| Compound | Space group | System | Method | Remark | Result | measured |
|---|---|---|---|---|---|---|
| ordered PdIn0.5Ga0.5 | P4/mmm, #123 | - | DFT-HSE06 | - | bulk elastic modulus 137 GPa | - |
| Co1 Fe2 Ni2 Pt1 | P4mm, #99 | - | PBEsol+SOC | - | density of states within about 0.2 eV of the Fermi energy 0.980 states/eV per atom; highest spin magnetic moment among all atomic sites 2.693 Bohr magnetons; largest single-atom μ_orb (magnitude) 0.070 Bohr magnetons | - |
| ordered HfS0.75Se0.75Te0.5 | P3m1, #156 | - | DFT-r2SCAN | - | density of states within about 0.4 eV of the Fermi energy 0.198 states/eV per atom | - |
| LaGa2Sb | P4/mmm | - | DFT-PBEsol | - | calculated E_gap 0.00 eV | - |
| Mg2 Sn1 Te5 Zn2 | Imm2, #44 | on the lattice of Cd2SnZn2Te5 | DFT-r2SCAN | - | lowest zone-center optical phonon frequency (negative if imaginary) 26.16 cm-1; average electronic part of the relative permittivity 7.264; static refractive index n(0) averaged over directions 2.695 | - |
| Cd3ZnTe4 | Amm2 | - | DFT (LDA) | - | volume per atom 31.9 A^3/atom | - |
| Hg6S2Te3Se | P1 | - | optB86b-vdW | doubtful: it includes the strain energy of another functional's geometry | enthalpy of mixing ΔH_mix from the Cc end members Hg3SSe2 and Hg3STe2 2.237 meV/atom | - |
| ordered CuIn0.5Ga0.5Te2 | I-4, #82 | +2.25% biaxial strain in the (110) plane | PBE0 | - | calculated E_gap 1.45 eV | CuIn0.5Ga0.5Te2 (alloy, I-42d): band gap 1.27 eV (film, optical absorption) |
| Ga4GeSb2Se | I-42m | - | SevenNet-0 (machine-learned potential) | - | volume per atom 27.3 A^3/atom | - |
| ordered Hf0.75Zr0.25Se2 | P-3m1, #164 | at 2 GPa | r2SCAN+rVV10 | - | volume per atom 24.0 A^3/atom | - |
| Sn4AsIBr4 | Cm | - | DFT-PBEsol | - | volume per atom 33.0 A^3/atom | - |
| WRu2Li | Fm-3m | - | RPA@r2SCAN | - | E_form 0.01 eV atom⁻¹ | - |
| MAX-phase Ti2AlN | - | -2% uniaxial strain along [1-100] | DFT-r2SCAN | without LO-TO splitting | ω_max(Γ) 625 cm-1 | - |
| Cs2 F6 Pb1 Zn1 | Fm-3m, #225 | - | PET-MAD-S 1.6+D3(BJ) (machine-learned potential) | without LO-TO splitting | ω_max(Γ) 466 cm-1 | - |
| Fe3PtNi2 | P3m1 | - | EAM (force field) | - | lowest zone-center optical phonon frequency (negative if imaginary) 41.74 cm-1 | - |
| Cd1 F1 O2 Sb1 | P21/m, #11 | -0.5% biaxial strain in the (100) plane | r2SCAN+D3(BJ) | - | longest O–X distance (X = first-shell neighbor) 2.129 Å; (100) out-of-plane strain 0.645 % | - |
| stannite-type Cu2ZnGeTe4 | - | - | DFT-r2SCAN | without LO-TO splitting | ω_max(Γ) 223 cm-1 | - |
| Pd2 Sn2 Sr1 | I4/mmm, #139 | - | WC | doubtful: it includes the strain energy of another functional's geometry | E_form -0.71 eV atom⁻¹ | - |
| Ba2 La1 O6 Ru1 | R-3, #148 | +1% uniaxial strain along [0001] | DFT-r2SCAN | not the ground state | highest spin magnetic moment among all atomic sites 1.821 Bohr magnetons; E_strained − E_unstrained 0.492 meV/atom; uniaxial stress (+ tensile, − compressive) 0.996 GPa | unstrained Ba2 La1 O6 Ru1 (P-1): ordered moment 1.96 μB (powder, for Ru, neutron diffraction) |
| TiGeO4 | Cmmm | +1.5% uniaxial strain along [001] | PET-MAD-S 1.6 (machine-learned potential) | - | E_strained − E_unstrained 2.671 meV/atom; uniaxial stress (+ tensile, − compressive) 5.762 GPa | - |
| Nb1 Ta1 V3 | Cm, #8 | at 3 GPa | DFT-PBEsol | - | density of states within about 0.2 eV of the Fermi energy 1.507 states/eV per atom | - |
| Hg2 Mg1 Se3 | Cmc21, #36 | - | DFT-HSE06 | - | E_form -0.67 eV atom⁻¹ | - |
| Sn2GeSi | Fmm2 | - | r2SCAN+D3(BJ) | doubtful: it includes the strain energy of another functional's geometry | E_form 0.22 eV atom⁻¹ | - |
| Mg2 Pt3 Zn3 | Amm2, #38 | - | DFT-PBEsol | - | bulk resistivity at room temperature 6.6 μΩ-cm | - |
| Dy1 Ni2 O6 | P-31m, #162 | - | DFT-HSE06 | - | highest spin magnetic moment among all atomic sites 5.409 Bohr magnetons | - |
| B1 Hf5 N4 | I4/m, #87 | at 3 GPa | PET-OMAD-S (machine-learned potential) | without LO-TO splitting | ω_max(Γ) 679 cm-1 | - |
| KSbTe2 | R3m | - | PET-MAD-S 1.6 (machine-learned potential) | - | single-crystal elastic constant C44 15.05 GPa; Poisson's ratio from the Hill-averaged bulk and shear moduli 0.278; longitudinal acoustic velocity (polycrystalline average) 3.015 km s⁻¹; transverse sound velocity v_t of the polycrystalline aggregate 1.672 km s⁻¹; elastic-constant Debye temperature T_D 167.6 K | - |
| Ca1 Mg2 Pt4 Y3 | C2, #5 | - | GAM | - | density of states within about 0.2 eV of the Fermi energy 0.644 states/eV per atom | - |
| Cu1 Rh2 Sc1 | P4/mmm, #123 | - | DFT-PBEsol | - | lowest zone-center optical phonon frequency (negative if imaginary) 138.8 cm-1; basal-plane resistivity due to electron-phonon scattering at room temperature 22.01 μΩ-cm; c-axis resistivity due to electron-phonon scattering at room temperature 29.96 μΩ-cm; e-ph coupling constant 0.443; mean free path of electrons at room temperature 3.290 nm | - |
| Ca3 S8 Si1 Sr3 | R-3m, #166 | - | rev-vdW-DF2 | - | volume per atom 25.6 A^3/atom | - |
| Si1 Y1 Zn1 | I41md, #109 | - | SevenNet-l3i5 (machine-learned potential) | - | E_form -0.65 eV atom⁻¹ | - |
| BaMn2Bi2 | I4/mmm | at 0.5 GPa | DFT-PBEsol | - | net magnetic moment μ 0.00 μB/atom | - |